DFT results

Formula & Space group & System & Method & Volume [Å³/atom] & measured \\
\hline
Pb$_2$Sn$_2$SeTe$_3$ & R3m & +0.5% (0001) biaxial strain & HSE & 32 & - \\
Sc$_3$GaN$_4$ & I4/mmm & at 10 GPa & r²SCAN & 11 & - \\
MgHgZn$_2$Te$_2$Se$_2$ & C2 & - & r²SCAN & 28 & - \\
Ti$_2$N$_2$O & I4/mmm & - & r²SCAN & 14 & - \\
AlN & F-43m & -0.75% [111] uniaxial strain & SOGGA & 10 & unstrained AlN (P63mc): volume = 10.43 Å³/atom (diffraction) \\
Hg$_2$STe & I-42d & - & PET-MAD-S 1.6 (machine-learned potential) & 30 & - \\
2H-TaSe$_2$ & - & -0.8% [1-100] uniaxial strain & HSE06+D3(BJ) & 21 & unstrained TaSe2 (P63/mmc): volume = 21.58 Å³/atom (diffraction) \\
Sr$_2$PtH$_4$ & I4/mmm & -1% (001) biaxial strain & GGA-PBEsol & 14 & - \\
TiIrGa$_5$ & P4/mmm & - & BEEF-vdW & 17 & - \\
CdSnSiO$_5$ & C2/c & at 4 GPa & MACE-MPA-0 (machine-learned potential) & 12 & - \\
MgSc$_2$HfN$_4$ & P2/m & +3% [100] uniaxial strain & GGA-PBEsol & 11 & - \\
Cu$_2$InScSe$_3$S & P1 & - & DFT-LDA & 22 & - \\